DFT results

cubic perovskite BaZrO3 by PBEsol -> longitudinal speed of sound in a polycrystal 6.916 km/s, transverse speed of sound in a polycrystal 4.035 km/s, elastic Debye temperature 541.3 K; vs experiment: Debye temperature 544 K (from elastic constants, ultrasonic pulse echo)
PtTe (R-3m, rhombohedral), freestanding sheet, 3 layers thick by LDA -> work function 4.77 eV
Hg2Zn3Te2SSe2 (Cm) by PBE0 -> theoretical band gap 0.64 eV
MnCr2S4 (I4_1/amd, tetragonal) by PBE (remark: doubtful: the moment doesn't fit the electron count, so bands are partly filled on this k-mesh) -> largest spin moment on one atom 4.410 μB; vs experiment: MnCr2S4 (Fd-3m): ordered moment 4.7 μB (powder, for Mn, 4.2 K, neutron diffraction)
Ga2SeS (R3m, rhombohedral), freestanding sheet, 2 layers thick by LDA -> cleavage energy 0.16 J/m2
1T-TaS2 (P-3m1, trigonal), freestanding sheet, 3 layers thick by PBE -> work function 5.10 eV; vs experiment: TaS2 (P-3m1): work function 5.2 eV
Ca2Cu6P5 (Fmmm), Cd substituting for Ca, 1 in 4 by r²SCAN -> density of states within about 0.4 eV of the Fermi level 0.233 states/eV per atom
WMoS2Se2 (Pm, monoclinic), neutral missing S atom (site 2 of 4), periodic cell with 24 atoms by r²SCAN+D3(BJ) -> mean outward shift of the defect site's first shell of neighbours -0.048 Å, largest shift of a host atom 0.075 Å